Ir4GeSi3 (Pm) by PET-OMat-S (machine-learned potential) => shear modulus (Hill average) 78.73 GPa, Young's modulus (Hill average) 208.5 GPa
TaYO4 (#115) by HSE06@PBE => theoretical smallest direct gap 4.692 eV [measured: TaYO4 (C2/c): band gap 5.0 eV (transmittance)]
TaSi2 (#70) by GGA-PBE => volume 14.8 Å³ per atom [measured: TaSi2 (P6422): volume 14.47 Å³/atom (diffraction)]
Bi2Sb2S3Te3 (#8), ε_biax = +1% in the (010) plane by MACE-MPA-0+D3(BJ) (machine-learned potential) => volume 29.2 Å³ per atom
HgK2O2 (#139), uniaxially strained by -1% along [110] by PET-OMat-S (machine-learned potential) => volume 22.5 Å³ per atom [measured: unstrained HgK2O2 (I4/mmm): volume 21.42 Å³/atom (diffraction)]
AlFeBi2O6 (#146), ε_biax = +2% in the (0001) plane by GGA-PBEsol (remark: not the ground state; doubtful) => energy relative to the unstrained cell 9.622 meV/atom
B2 RhY by GGA-PBEsol => volume 19.4 Å³ per atom [measured: volume 19.77 Å³/atom (diffraction)]
Ge3Hf3N8 (#174), ε_biax = -1% in the (0001) plane by TPSS => mean electron effective mass 0.31 electron masses
SrPbCrNbO6 (F-43m) by GGA-PBE => lattice constant a 7.966 Å, density 7.040 g/cm³, mean distance to the nearest neighbour 2.154 Å
Ga4ZnCdO8 (#216) by LDA (remark: doubtful: it includes the strain energy of another functional's geometry) => formation energy -2.02 eV per atom
Mo3ReS8 (P-6m2) by GGA-PBE => theoretical band gap 0.00 eV
In4Au (#68) by GGA-PBE => volume 26.0 Å³ per atom
monoclinic Ga2Se3 by LAK => theoretical band gap 1.74 eV [measured: band gap 2.04 eV (β, 77 K, indirect, electroabsorption)]
HgSbTe2 (P-6m2) by SevenNet-0 (machine-learned potential) (remark: without LO-TO splitting) => highest zone-center phonon frequency 86 cm⁻¹
As2Te3 (C2/m) by PET-MAD-S 1.6+D3(BJ) (machine-learned potential) => lowest optical phonon at the zone centre (negative if imaginary) 35.65 cm⁻¹
Sn2SSe3, sheet by r²SCAN (remark: doubtful) => mean electron effective mass 0.34 electron masses
SnGeSeTe (#6), shear strain of +3.6% between the [100] and [010] directions by LDA => theoretical smallest direct gap 0.301 eV
rutile-type CoF2 by PW91+U => largest spin moment on one atom 2.743 μB [measured: ordered moment 2.57 μB (for Co, at a low temperature)]
Zn3CdS2Te2 (#35), uniaxially strained by +0.5% along [001] by GGA-PBEsol => volume 24.8 Å³ per atom
NiCrNa2O4 (#74) by PBE+U => net magnetic moment 0.50 μB per atom
GeSiO4 (#186), at 10 GPa by GGA-PBE => theoretical band gap 4.70 eV
Ni2PtIrSi4 (#6) by r²SCAN => volume 13.4 Å³ per atom
Al2Te3 (#146), shear strain of +3% between the [1-100] and [0001] directions by GGA-PBE => theoretical smallest direct gap 0.601 eV [measured: unstrained Al2Te3 (hexagonal, P63mc): band gap 2.2 eV]
TaNb2TiSi4 (#25), uniaxially strained by -2% along [100] by GGA-PBEsol => lattice constant a 3.284 Å, lattice constant b 7.913 Å, lattice constant c 4.714 Å, density 7.144 g/cm³, mean distance to the nearest neighbour 2.613 Å, shortest distance from Si to its first shell of neighbours 2.591 Å
Ga2InN3 (#119), uniaxially strained by -1% along [001] by GGA-PBEsol => lowest optical phonon at the zone centre (negative if imaginary) 122.7 cm⁻¹
GaInP2 (#31) by GGA-PBEsol => volume 22.6 Å³ per atom
NiAuO2 (#115), uniaxially strained by +1.2% along [110] by GGA-PBEsol => density of states within about 0.2 eV of the Fermi level 0.652 states/eV per atom, energy relative to the unstrained cell 0.219 meV/atom, uniaxial stress, positive in tension 0.595 GPa
Cu7InO4 (#12) by GGA-PBE => volume 14.7 Å³ per atom
BiNaCl4, 2D sheet, biaxially strained in plane by +4% by GGA-PBEsol => electron affinity 4.85 eV
Mo by AM05 => elastic constant C44 111.6 GPa, Poisson's ratio (Hill average) 0.303, longitudinal speed of sound in a polycrystal 6.669 km/s, transverse speed of sound in a polycrystal 3.547 km/s, elastic Debye temperature 474.8 K [measured: C44 109 GPa (body-centered cubic, quoted earlier experiment), Poisson's ratio 0.32 (bcc, 298 K), longitudinal speed of sound 6250 m/s (298 K), transverse speed of sound 3.4 km/s (293 K), Debye temperature 459 K (b.c.c., 0 K)]
AuSbTe2O8 (#3) by HSE06@PBE => theoretical smallest direct gap 1.648 eV
LuAlSn (Imma) by PET-OMAD-S (machine-learned potential) => shear modulus (Hill average) 23.25 GPa, Young's modulus (Hill average) 62.91 GPa